Calculated properties

Formula; Symmetry; Case; Method; Refractive index at 589 nm with excitons; lab value
post-perovskite MgGeO3; -; +1% biaxial strain in the (001) plane; HSE06+BSE; 2.010; unstrained MgGeO3 (phase not stated): refractive index = 1.755 (at 589 nm, middle principal value)
Pb2ScBiO6; R-3; -; HSE06+BSE; 2.643; -
Ca2SnO4; Pbam; -1.5% biaxial strain in the (010) plane; HSE06+BSE; 1.959; -
BeZnSe2; Pmc2_1; -; HSE06+BSE; 2.720; -
KYbBr3; Pm-3m; -0.75% biaxial strain in the (111) plane; HSE06+BSE; 1.883; -
GaBN2; P-4m2; +2% uniaxial strain along [110], other dimensions held; HSE06+BSE; 2.401; -
CaH2; Fm-3m; -; HSE06+BSE; 2.308; -
Hf3ZrO8; Amm2; +2% biaxial strain in the (001) plane; G0W0+BSE; 2.216; -
cubic CaSiO3 perovskite; Pm-3m; -2.25% biaxial strain in the (001) plane; HSE06+BSE; 1.940; unstrained CaSiO3 (wollastonite, P-1): refractive index = 1.63 (at 589 nm, single value)
trirutile-type MgTa2O6; -; -4.5% biaxial strain in the (001) plane, other dimensions held; HSE06+BSE; 2.316; unstrained MgTa2O6 (P42/mnm): refractive index = 2.18 (along c, direct focusing in a polarizing microscope)
beta-TeO2; Pbca; -; HSE06+BSE; 2.362; refractive index = 2.18 (tellurite, orthorhombic, at 671 nm)
Pb2AlNbO6; Fm-3m; on the lattice of Ba2AlNbO6; HSE06+BSE; 2.759; -
GaSF; P3m1; -; G0W0+BSE; 2.068; -
BaSrInSbO6; F-43m; on the lattice of BaSrNiSbO6; HSE06+BSE; 1.983; -
LaYO3; P-6m2; +1.6% biaxial strain in the (0001) plane, other dimensions held; HSE06+BSE; 1.926; -
CaZrO3; R-3c; -; HSE06+BSE; 2.164; CaZrO3 (orthorhombic perovskite, Pnma): refractive index = 2.06 (at 589 nm, greatest principal value)